BiCuOTe (space group P4/nmm), hydrogen interstitial defect (H_{i}) / the study of a defect (r²SCAN, against HSE06's band edges) / E_f(defect) at E_F = (E_V + E_C)/2 for the most favorable chemical potentials 1.60 eV
Cd29In2Se24S8 (space group P-42m) / r²SCAN+rVV10 / atomic volume 27.6 Å³ per atom
Sr3Mg4ON4 (space group C2/m) / r²SCAN+U ΔSCF, scaled to measurement / predicted lowest Ce³⁺ 4f → 5d excitation energy 1.99 eV
B2 FeRh / DFT (r2SCAN) / atomic volume 13.4 Å³ per atom [measured: volume = 13.41 Å³/atom (diffraction)]
(0 0 1)-oriented AlGeRu2Si surface (space group P4/mmm), sites: 2 / RPA, on RPBE's structures / ΔE_ads of CO at the RPA level -0.27 eV
CdI2-type HfTe2 / r²SCAN+rVV10 / calculated energy band gap 0.00 eV
B2Co (space group Pmmn) / DFT (r2SCAN) / E_form -0.05 eV per atom
(0 0 1)-oriented Ge4Se14Y5 surface (space group C2/m) / DFT (r2SCAN) / γ_surf 0.03 J m⁻²
(1 1 -1)-oriented CaMo3Se4 surface (space group P-1) / DFT (r2SCAN) / γ_surf 0.53 J m⁻²
Cr2Na2O7 (space group P-3) / r²SCAN+rVV10 / density 3.28 g/cc / signed distance to the hull of all other phases (positive above) 93 meV/atom / E_coh per atom 4.58 eV per atom [measured: Cr2Na2O7 (P-1): density = 2.52 g/cm³ (286 K), cohesive energy = 4730.6 kJ/mol (enthalpy of atomisation at 298.15 K)]
Fe5ZnB2 (space group I4/mcm), (001) surface / DFT (r2SCAN) / E_vac − E_F 4.29 eV
ordered Sn0.125Ge0.875 (space group P-43m) / hybrid DFT (HSE06) / E_form 0.04 eV per atom
BiHf7O32Zr8 (space group P-42m) / DFT (r2SCAN) / E_form -3.55 eV per atom
FeSiO3 (space group C2/c) / r²SCAN+U / bulk modulus B_0 83 GPa [measured: bulk modulus = 113 GPa (clinoferrosilite, C2/c, single crystal, isothermal, third-order Birch-Murnaghan fit, high-pressure phase extrapolated to zero pressure, high-pressure single-crystal XRD)]
Mg5Bi2Te2 (space group P-4m2), (201) surface / r²SCAN+rVV10 / γ_surf 0.56 J m⁻²
(3 3 1)-oriented Co6GaW surface (space group Fm-3m) / DFT (r2SCAN) / γ_surf 2.46 J m⁻²
Al3Sc2W (space group Cmcm) / DFT (r2SCAN) (remark: the magnetic order is undecided) / total magnetic moment per atom 0.15 μB/atom
AcHf2N3 (space group P-3m1) / DFT-PBEsol / E_form -1.64 eV per atom
CsCu2I4OY (space group P2/m) / DFT (r2SCAN) / E_form -1.49 eV per atom
CaGd3LuO13Si3 (space group P63) / DFT (r2SCAN) (remark: the magnetic order is undecided) / max. atomic moment 6.84 μ_B / spontaneous magnetization 0.00 T / ferromagnetic stabilization energy relative to the lowest competing magnetic order -1 meV per magnetic atom
MnNi2 (space group I41/amd) / DFT (r2SCAN) / density 8.29 g/cc / signed distance to the hull of all other phases (positive above) 40 meV/atom / E_coh per atom 4.37 eV per atom / N(E_F) 0.51 per eV per atom
GaNdO4Sr (space group Cmcm) / hybrid DFT (HSE06) (remark: 4f levels left out) / calculated energy band gap 4.83 eV
Ag2GeMgS4 (space group I-4) / r²SCAN+rVV10 / atomic volume 22.1 Å³ per atom
Nb2O53Ti24 (space group C2) / r²SCAN+U / total magnetic moment per atom 0.00 μB/atom
(0 0 1)-oriented NiPd3 surface (space group P4/mmm) / DFT (r2SCAN) / γ_surf 1.68 J m⁻²
Ga3MnNi2 (space group P-3m1) / DFT (r2SCAN) / E_form -0.27 eV per atom
As2Mg4O (space group R-3) / hybrid DFT (HSE06) / calculated E_g^dir 1.66 eV / calculated band gap in the presence of spin-orbit coupling 1.43 eV
SiTaZr (space group I4/mmm) / DFT (r2SCAN) / atomic volume 18.1 Å³ per atom
AlF19H20Mg3O21Zn16 (space group P1) / hybrid DFT (HSE06) / calculated energy band gap 5.06 eV
AgHgO4V (space group Pnma) / the study of doping limits (r²SCAN, against HSE06's band edges) / p-type dopability limit above the valence band edge 1.05 eV / E_C − E_F at the n-type doping limit 1.56 eV / lower of the n-type and p-type doping limits 1.05 eV
Ge3Se5 (space group P-3m1) / DFT (r2SCAN) / total magnetic moment per atom 0.00 μB/atom
monoclinic BaBiO3 (space group C2/m) / hybrid DFT (HSE06) / calculated energy band gap 0.68 eV